Computed values

La₂Au₃Si (Pmm2, #25); PET-OMAD-S (machine-learned potential) (remark: doubtful: it relaxed to a cell whose proportions differ from the given one's by over 8%); B0: 82 GPa
YScCTe (P3̄m1, #164), on the lattice of YScCSe; GGA-PBEsol; mean nearest-neighbour (NN) spacing: 2.492 Å; average distance from the Te site to its 6 nearest neighbors: 2.874 Å
HfSi (Cmcm, #63); GGA-PBEsol; volume: 16.7 Å³ per atom; vs experiment: HfSi (Pnma): volume 16.97 Å³/atom (diffraction)
In₂TeS₄ (C2/m, #12), -1.5% biaxial strain in the (001) plane; MACE-MPA-0+D3(BJ) (machine-learned potential); elastic strain energy: 2.084 meV/atom; mean biaxial stress (tension positive): -0.862 GPa
Y4Pd3PtBi4 (P-43m); r²SCAN; longitudinal acoustic velocity (polycrystalline average): 3.910 km/s; shear sound speed (polycrystalline): 2.119 km/s; θD^el: 240.8 K
rock salt TiC (Fm3̄m, #225), -0.75% uniaxial strain along [001]; r²SCAN; lowest optical phonon frequency at Γ (imaginary shown as negative): 505.7 cm-1; phonon contribution to the basal-plane electrical resistivity at 300 K: 11.76 μΩ cm; phonon resistivity ρph parallel to c at T = 300 K: 11.30 μΩ cm; electron-phonon coupling parameter: 0.206; electronic mean free path ℓ at 300 K: 23.14 nm; vs experiment: unstrained TiC (Fm-3m): resistivity 70 μΩ cm (ceramic, 293 K), resistivity 60 μΩ cm (298 K)
ordered VSe₁.₅Te₀.₅ (P6̄m2, #187), on the lattice of Mo2Se3Te; rVV10; mean nearest-neighbour (NN) spacing: 2.581 Å; average distance from the V site to its 6 nearest neighbors: 2.581 Å
Sr2GaAl7 (P-4m2); SevenNet-0 (machine-learned potential); G_Hill: 13.46 GPa; modulus of elasticity (Hill average): 36.96 GPa; single-crystal elastic constant C11: 65.77 GPa; single-crystal elastic constant C12: 29.00 GPa; single-crystal elastic constant C13: 44.63 GPa; single-crystal elastic constant C33: 80.31 GPa
VP₄ (C2/c, #15), -2.4% biaxial strain in the (100) plane, other dimensions held; HSE; lowest optical phonon frequency at Γ (imaginary shown as negative): 120.8 cm-1
CaTi₂N₃ (Immm, #71); r²SCAN; density of electronic states g(E) within roughly 0.2 eV on either side of the Fermi level: 0.379 states/eV per atom; ħω_p (directional average): 2.893 eV; direction-averaged ρλ: 20.69 10⁻¹⁶ Ω m²
TbSBr (Pmmn, #59); MACE-MPA-0 (machine-learned potential) (remark: not the ground state; doubtful: it includes the strain energy of another functional's geometry); E_f: -2.10 eV atom⁻¹
TiCoGe (P6̄m2, #187); GGA-PBEsol; computed electronic band gap: 0.00 eV
Hf₂TiIr₉ (P3̄m1, #164); WC; density of electronic states g(E) within roughly 0.4 eV on either side of the Fermi level: 0.721 states/eV per atom
Sc₄Zr₂Bi₂ON (I4/mmm, #139); HSE; computed electronic band gap: 0.00 eV
NaAuS₃ (C2/c, #15); GGA-PBEsol; conduction-band effective mass: 0.49 m_0
Ba₂C₃ (Pnnm, #58); vdW-DF3-opt1; volume: 22.9 Å³ per atom
LiIrS2 (P-3m1); r2SCAN+D3(BJ)-ATM; lowest optical phonon frequency at Γ (imaginary shown as negative): 175.5 cm-1; average high-frequency dielectric constant: 10.20; orientationally averaged refractive index in the long-wavelength limit: 3.194
NbFeNiSi2 (I-4m2); GGA-PBEsol; lowest optical phonon frequency at Γ (imaginary shown as negative): 149.3 cm-1
AlB₄N₅ (R3m, #160); GFN1-xTB (tight binding); conduction-band effective mass: 2.46 m_0
Cs₃RbAg₂P₂ (Pm, #6); PBEsol+D3(BJ); reciprocal of the direction-averaged inverse hole effective mass: 1.085 m_0
HfZrTiSe₆ (P3m1, #156); r2SCAN+D3(BJ) (remark: without LO-TO splitting); highest-frequency Γ mode without LO–TO splitting: 281 cm-1
SnPb₃Te₄ (Pm3̄m, #221); r2SCAN+rVV10; excess enthalpy over a mechanical mixture of Fm3̄m PbTe and Fm3̄m SnTe: 5.333 meV/atom
Fr₂NaTlF₆ (Fm3̄m, #225); r²SCAN; conduction-band effective mass: 0.67 m_0
LaIrCuZn (R3m); HSE (remark: without LO-TO splitting); highest-frequency Γ mode without LO–TO splitting: 221 cm-1